Simulation summary

N12-SX run on HgCd4Se5 (space group R3m) finished: calculated band gap Eg = 0.92 eV
HSE06 run on BaYZn4 (space group Immm) (remark: doubtful: it relaxed to a cell whose proportions differ from the given one's by over 8%) finished: mean density of states in a window of roughly ±0.2 eV centred on EF = 0.662 states/eV per atom
PBEsol run on AgRh2Y3 (space group P4/mmm) finished: unit cell dimension a = 3.412 angstrom, cell length c = 10.61 angstrom, mass per unit volume = 7.802 g/cm³, average nearest-neighbor distance ⟨dNN⟩ = 2.956 angstrom, shortest Y–X distance (X in the first shell) = 2.919 angstrom, d_max from Y to its first coordination shell = 3.412 angstrom
PBEsol run on HfN2OZr (space group I4mm) finished: mean atomic volume = 17.3 Å3/atom
HSE03 run on Ba2N4TiZr (space group P4mm) finished: calculated minimum direct band gap = 1.720 eV
PBEsol run on stannite CuInS4Zn2, uniaxially strained by +2.4% along [110] (remark: without LO-TO splitting) finished: highest phonon wavenumber at q = 0 (without LO–TO splitting) = 330 cm⁻¹
HISS run on Al3Hf2Ti2 (space group P6/mmm) finished: calculated band gap Eg = 0.00 eV
r²SCAN+rVV10 run on CdS7Zn6 (space group R3m), shear strain of +5.4% between the [11-20] and [0001] directions finished: calculated minimum direct band gap = 2.024 eV
MS2 run on Ag2CaSe2 (space group I4/mmm) finished: mean atomic volume = 21.8 Å3/atom
r2SCAN run on rock-salt YN (space group Fm-3m) finished: unit cell dimension a = 4.896 angstrom, mass per unit volume = 5.825 g/cm³, average nearest-neighbor distance ⟨dNN⟩ = 2.448 angstrom, average nearest-neighbor distance around N (CN = 6) = 2.448 angstrom [measured: a = 4.894 Å (powder), density = 5.9 g/cm³ (cubic, theoretical (fully dense) density)]
r²SCAN-L run on Si5C3Ge2 (space group I-4m2), +1.6% biaxial strain in the (001) plane, other dimensions held finished: mean density of states in a window of roughly ±0.2 eV centred on EF = 0.127 states/eV per atom, direction-averaged in-plane stress σip (positive for tension) = 4.412 GPa
evGW0@PBEsol run on AlGaIn2N4 (space group R3m) finished: calculated minimum direct band gap = 1.300 eV
PET-OMAD-S (machine-learned potential) run on AsIn3P2 (space group Pmm2) finished: incompressibility = 61 GPa
vdW-DF2 run on CN4Ta3V2 (space group P-6m2) finished: mean density of states in a window of roughly ±0.2 eV centred on EF = 0.400 states/eV per atom
PBEsol run on AsMoN (space group C2/m) finished: minimum optical phonon frequency ω_min at the Γ point (imaginary modes negative) = 108.6 cm⁻¹
HISS run on MoSe3 (space group Imma) finished: calculated band gap Eg = 0.00 eV